Task: estimate the DFT-PBE result for BiNa<sub>2</sub>SbO<sub>6</sub> in R3, no. 146 ((0001)-plane biaxial strain: -0.5%) (remark: doubtful).
Answer: hole mass (harmonic mean over directions) 6.782 m_e

Task: estimate the DFT-PBE result for MnLiO<sub>2</sub> in P2/c, no. 13 (pressurized to 6 GPa).
Answer: hole mass (harmonic mean over directions) 0.798 m_e and largest spin moment on one atom 3.403 μB
As measured, MnLiO2 (Pmmn) has an ordered moment of 3.69 μB (for Mn, at 11 K, by neutron diffraction, on a powder).

Task: estimate the GLLB-SC result for GaIn<sub>3</sub>Se<sub>3</sub>S in P3m1, no. 156 ((0001)-plane biaxial strain: +0.5%).
Answer: hole mass (harmonic mean over directions) 0.223 m_e

Task: estimate the PBE+D4 result for AgK<sub>5</sub>S<sub>3</sub> in P-62m, no. 189 (remark: doubtful).
Answer: hole mass (harmonic mean over directions) 4.449 m_e

Task: estimate the DFT-r2SCAN result for LuCs<sub>3</sub>Br<sub>6</sub> in Fm-3m, no. 225 (remark: doubtful).
Answer: hole mass (harmonic mean over directions) 2.671 m_e

Task: estimate the DFT-r2SCAN result for Ga<sub>5</sub>InP<sub>6</sub> in P3m1, no. 156.
Answer: hole mass (harmonic mean over directions) 0.339 m_e

Q: What does DFT-r2SCAN give for a sheet of W2Mo2S5Se3 (+1.2% uniaxial strain in its plane, at right angles to a shortest lattice vector)?
A: The hole mass (harmonic mean over directions) is 2.517 m_e, the energy relative to the unstrained cell is 1.625 meV/atom and the uniaxial stress, positive in tension is 1.506 N/m.

Task: estimate the PBE+D3(BJ) result for α-Bi<sub>2</sub>SeO<sub>5</sub> in Aem2, no. 39 (+1.5% uniaxial deformation along [001]).
Answer: hole mass (harmonic mean over directions) 1.730 m_e, energy relative to the unstrained cell 0.930 meV/atom and uniaxial stress, positive in tension 1.385 GPa

Task: estimate the AM05 result for Si<sub>8</sub>CGe<sub>7</sub> in C2, no. 5 (+1.5% equibiaxial strain in (001), other strain components zero).
Answer: hole mass (harmonic mean over directions) 0.184 m_e

Task: estimate the DFT-PBEsol result for Sc<sub>2</sub>GeSiO<sub>7</sub> in Cm, no. 8 (remark: doubtful).
Answer: hole mass (harmonic mean over directions) 2.758 m_e

Task: estimate the DFT (LDA) result for Cd<sub>5</sub>Mg<sub>3</sub>Te<sub>8</sub> in Pm, no. 6.
Answer: hole mass (harmonic mean over directions) 0.238 m_e and energy relative to the Amm2 order with 54% unlike pairs -0.441 meV/atom

Q: What does LAK give for PbCaO<sub>3</sub> in I4/mcm, no. 140?
A: The hole mass (harmonic mean over directions) is 1.331 m_e.

Q: What does TPSS give for BiSbO<sub>4</sub> in Cmmm, no. 65?
A: The hole mass (harmonic mean over directions) is 0.695 m_e.

Q: What does DFT-PBEsol give for Mg<sub>2</sub>Pb<sub>4</sub>Se<sub>4</sub>TeS in Amm2, no. 38?
A: The hole mass (harmonic mean over directions) is 0.178 m_e.

Q: What does DFT (LDA) give for TiO<sub>2</sub> in Pbcn, no. 60 (lattice fixed to that of SnO<sub>2</sub>)?
A: The hole mass (harmonic mean over directions) is 1.480 m_e.
Experimentally, unstrained TiO2 (anatase, I41/amd) has a hole mass of 0.8 m_e (298 K).

Task: estimate the DFT-PBEsol result for ScSbSe3 in R3m.
Answer: hole mass (harmonic mean over directions) 0.408 m_e